DFT results

Within optB88-vdW, NbWS₄ in Cm is found to have a mean atomic volume of 18.8 A^3/atom.
3R-NbSe₂ in R3m was studied in rev-vdW-DF2, where its mean atomic volume equals 22.4 A^3/atom. In experiments on it, the volume is 21.62 Å³/atom (diffraction).
Within PBE, beta-tin-type InSb is found to have a mean atomic volume of 28.3 A^3/atom. As measured, InSb (F-43m) has a volume of 34.12 Å³/atom (diffraction).
Within SevenNet-0 (machine-learned potential), Sc₃PO₇ in R3m is found to have a mean atomic volume of 13.5 A^3/atom.